| compound | space group | case | theory | remark | result | lab value |
|---|---|---|---|---|---|---|
| CClF3 | Cmc21, #36 | at 1 GPa | HSE06+D3 | - | largest F–ligand distance in the first coordination shell 1.333 angstrom; volume strain ε_V -10.41 % | - |
| HfTaSe3Te | P3m1, #156 | - | r²SCAN+rVV10 | - | volume per atom 25 Å³ per atom | - |
| cubic Laves phase EuRh2 | - | -2.4% biaxial strain in the (001) plane | PBEsol+SOC | - | total magnetic moment per atom 2.1 μ_B/atom | - |
| ordered Ga2.5Al0.5NAs2 | Cm, #8 | - | PBEsol | - | ΔE_f -0.2 eV/atom | - |
| Fe2Pd3Pt2Ni | Amm2, #38 | - | SOGGA | - | calculated E_gap 0.0 eV | - |
| SrCuMnGe2 | F222 | F222 order | HSE06 | not the ground state | total magnetic moment per atom 0.8 μ_B/atom | - |
| La3Cu2 | I4/mmm, #139 | - | PBEsol | - | electronic density of states near the Fermi level (within about 0.2 eV) 1.108 states/eV per atom; isotropic shear modulus μ (Hill approximation) 21.17 GPa; Young's modulus E in the Hill approximation 54.16 GPa; elastic constant C11 74.38 GPa; elastic constant C12 37.85 GPa; elastic constant C13 27.08 GPa | - |
| CsSnI2Br | Pmmm | started as Pmmm | r2SCAN | - | ΔE_f -1.2 eV/atom | - |
| CaTcF6 | R-3, #148 | - | LDA | doubtful: the average over energy may be far from the value at the Fermi level itself, and can even change the other way | electronic density of states near the Fermi level (within about 0.2 eV) 1.864 states/eV per atom | - |
| CrOCl | - | freestanding sheet, +0.5% uniaxial strain in its plane, at right angles to a shortest lattice vector | HSE06 | - | total magnetic moment per atom 1.0 μ_B/atom | - |
| NbMoB2 | Amm2, #38 | on the lattice of CrMoB2 | PBEsol | - | electronic density of states near the Fermi level (within about 0.2 eV) 0.330 states/eV per atom; average Fermi velocity 6.383 10⁵ m/s | - |
| Rh2NiCuAl4 | Amm2, #38 | on the lattice of Co2NiCuAl4 | vdW-DF3-opt1 | - | electronic density of states near the Fermi level (within about 0.2 eV) 0.358 states/eV per atom | - |
| CO2 phase III | - | at 2 GPa | MACE-MPA-0+D3(BJ) (machine-learned potential) | - | volume per atom 14 Å³ per atom | CO2 (Pa-3) at ambient pressure: volume 14.82 Å³/atom (150 K, diffraction) |
| TeCl4 | I41/amd | - | PBEsol+D3(BJ) | - | electron effective mass m* 1.58 m0 | - |
| gamma-TiAl | P4/mmm | +0.75% uniaxial strain along [110] | r²SCAN+rVV10 | - | electronic density of states near the Fermi level (within about 0.2 eV) 0.806 states/eV per atom; average Fermi velocity 4.049 10⁵ m/s; strain energy E_s 0.364 meV atom⁻¹; longitudinal stress in uniaxial tension (+) or compression (−) 1.101 GPa | - |
| Mo2W5 | R-3m, #166 | - | HSE06 | - | wavenumber of the lowest-lying optical phonon at the Brillouin zone centre (negative if imaginary) 150.7 cm⁻¹ | - |
| ordered CaHf0.5Ti0.5O3 | I4/m, #87 | - | PBEsol | - | volume per atom 12 Å³ per atom | - |
| CdSnS | Cmcm, #63 | at 1 GPa | rev-vdW-DF2 | - | electronic density of states near the Fermi level (within about 0.2 eV) 0.262 states/eV per atom | - |
| BaAu | Pm-3m | - | BEEF-vdW | - | ΔE_f -0.8 eV/atom | - |
| ZrS2I2 | P-1 | - | SevenNet-0+D3(BJ) (machine-learned potential) | - | volume per atom 29 Å³ per atom | - |
| C6H18Si2Se | C2/c, #15 | - | PBEsol+D3(BJ) | doubtful | hole effective mass (harmonic mean over directions) 6.267 m0 | - |
| HgF | I4/mmm, #139 | - | G0W0+BSE | - | real part of the complex refractive index at 589 nm with excitonic effects 2.187 | - |
| Mn7Ni | Pmmm, #47 | - | MACE-MPA-0 (machine-learned potential) | - | wavenumber of the lowest-lying optical phonon at the Brillouin zone centre (negative if imaginary) 46.98 cm⁻¹ | - |
| Pb2FeTaO6 | Pmm2 | +1% uniaxial strain along [001] | PBEsol | not the ground state | electronic density of states near the Fermi level (within about 0.2 eV) 0.303 states/eV per atom; spin polarization P close to the Fermi level -49.10 %; highest spin magnetic moment among all atomic sites 3.360 μB; strain energy E_s 0.596 meV atom⁻¹; longitudinal stress in uniaxial tension (+) or compression (−) 1.584 GPa | unstrained Pb2FeTaO6 (alloy, R3m): ordered moment 3.08 μB (for Fe, 10 K, neutron powder diffraction) |